compound; symmetry; case; theory; remark; theoretical band gap [eV]; measured
Cu2BeS2; P41212; -; r²SCAN; -; 1.2; -
BPSe2S2; P1; -; GW (G0W0@r2SCAN); -; 3.0; -
LiYO2; Pnma; -; an optimally tuned hybrid with spin-orbit coupling; -; 7.5; -
Si2O3Cl2; P321; -; HSE06; -; 7.2; -
CdGeS3; Cc; -; HSE06; -; 2.8; -
scheelite-type yttrium orthovanadate; I41/a; -; HSE06; -; 4.4; YVO4 (zircon, I41/amd): band gap 3.8 eV (single crystal, optical absorption and reflectance)
Cs2BaKrO2; R-3m; -; HSE06; -; 1.5; -
KBa3(N3)Te3; P2/m; -; r²SCAN; -; 2.1; -
ZrPtGe; F-43m; -; HSE06; -; 1.6; -
TlSmSe2; R-3m; start: r²SCAN; GW (G0W0@r2SCAN); 4f levels left out; 2.3; -
Ba3Ga2Al6; I4/mmm; -; PBE; -; 0.0; -
ScZrCu4Sn2; P-6m2; -; PBE; -; 0.0; -
RbLiZnO2; C2/c; start: r²SCAN; GW (G0W0@r2SCAN); -; 5.0; -
Rb4SnO4; P-1; -; r²SCAN; -; 2.8; -
KLaF4; P4/mmm; -; HSE06; -; 9.0; -
RbNb(BO3)2; R-3m; -; HSE06; -; 3.8; -